Computed values

With HSE06@PBE, we obtain for the (100) surface of RbLiS (P4/nmm) (13.1 Å film) a calculated min. direct gap of 3.277 eV.
Calculations on the (110) surface of InGa2P3 (Cmc21) (7.7 Å film) with DFT (r2SCAN) yield a calculated min. direct gap of 2.235 eV.
With DFT (PBE), we obtain for CdPbSSe (11-20) (R3m, No. 160) (8.3 Å film) a calculated min. direct gap of 1.859 eV.
In the lab, bulk ZrO2 (monoclinic, P21/c) shows a smallest direct gap of 5.3 eV (electron energy loss spectroscopy). Calculations on the (100) surface of ZrO2 (Pca21) (5.3 Å film) with DFT (PBE) (remark: doubtful: the cells may differ in a second way, such as a distortion that only some of them made, so their differences needn't come from the stated change) yield a calculated min. direct gap of 3.747 eV.
When MgSiN2 (Pna21) is measured, the smallest direct gap is 6.35 eV (film, optical transmittance). With rev-vdW-DF2, we obtain for chalcopyrite magnesium silicon nitride (110) (6.5 Å film) a calculated min. direct gap of 2.606 eV.
In the lab, CeO2 (Fm-3m) shows a smallest direct gap of 3.37 eV (fluorite, powder, diffuse reflectance). With DFT (PBEsol), we obtain for ceria (CeO2) (Fm-3m) a calculated min. direct gap of 2.053 eV.
Experimentally, Al2Fe3Si3 (P-1) has a band gap of 0.18 eV (polycrystal, Arrhenius plot of resistivity). Calculations on Al2Fe3Si3 (P-1, No. 2) with DFT (PBEsol) yield a calculated min. direct gap of 0.233 eV.
When bulk InSb (F-43m) is measured, the band gap is 0.16 eV. Calculations on the (110) surface of indium monoantimonide (InSb) (11.4 Å film) with RPBE yield a calculated min. direct gap of 0.844 eV.
With DFT (PBE), we obtain for Al2Ga3NP4 (11-20) (R3m, No. 160) (5.6 Å film) a calculated min. direct gap of 0.610 eV.
In the lab, TiO2 (anatase, I41/amd) shows a smallest direct gap of 3.5 eV. Calculations on titanium(IV) oxide(B) (C2/m, No. 12) with DFT (PBE) yield a calculated min. direct gap of 2.990 eV.
With DFT (r2SCAN), we obtain for the (100) surface of Al2SeS (Pmn21) (5.6 Å film) a calculated min. direct gap of 1.340 eV.
Calculations on the (111) surface of dibarium silicide (Ba2Si) (Fm-3m, No. 225) (13.9 Å film) with hybrid DFT (HSE06) yield a calculated min. direct gap of 0.700 eV.
With HSE06@PBE, we obtain for InLuO3 (0001) (R-3, No. 148) (9.8 Å film) a calculated min. direct gap of 3.797 eV.
In experiments on bulk Si (Fd-3m), the smallest direct gap is 3.4 eV (300 K). Calculations on the (001) surface of elemental silicon (Si) (16.3 Å film, hydrogen-capped) with DFT (PBE) yield a calculated min. direct gap of 0.908 eV.
In experiments on Ga0.5In0.5As (alloy, F-43m), the band gap is 0.72 eV (polycrystal, 300 K, direct, n = 5e16 to 2.5e18 cm-3, photoconductivity). Calculations on the (11-20) surface of InGaAs2 (P3m1) (10.5 Å film) with HSE03 yield a calculated min. direct gap of 1.295 eV.
Measurements on SiO2 (P42/mnm) find an optical gap of 8.75 eV (single crystal, 290 K, optical absorption threshold). With HSE06@PBE, we obtain for quartz (silicon(IV) oxide) (P3_221, No. 154) a calculated min. direct gap of 7.970 eV.
Calculations on PbSnSeTe (R3m) with PBE0@PBE yield a calculated min. direct gap of 1.040 eV.
With r2SCAN+D3(BJ), we obtain for Hf3S5Se3Zr (Pm, No. 6) a calculated min. direct gap of 1.129 eV.
Calculations on AsGaIn2Sb2 (010) (Cm, No. 8) (6.7 Å film) with PBE+D3(BJ) yield a calculated min. direct gap of 0.788 eV.
Calculations on AlBN2 (11-20) (P3m1, No. 156) (8.6 Å film) with hybrid DFT (HSE06) yield a calculated min. direct gap of 3.858 eV.
In the lab, C (diamond, Fd-3m) shows a smallest direct gap of 7.35 eV. Calculations on C (Ia-3) with HSE06@PBE yield a calculated min. direct gap of 3.474 eV.
With PBE+D3, we obtain for BrCl5K6 (110) (P2/m, No. 10) (3.9 Å film) a calculated min. direct gap of 3.675 eV.
In experiments on Mo0.5W0.5S2 (alloy, 2H, P63/mmc), the smallest direct gap is 1.94 eV (80 K, reflectance spectroscopy). Calculations on MoS4W (Cm, No. 8) with HSE06@PBE yield a calculated min. direct gap of 2.117 eV.
In the lab, bulk PbWO4 (I41/a) shows a band gap of 4.7 eV (thermoluminescence and photocurrent). Calculations on scheelite-type lead tungsten oxide (001) (I4_1/a, No. 88) (9.2 Å film) with HSE06@PBE yield a calculated min. direct gap of 4.776 eV.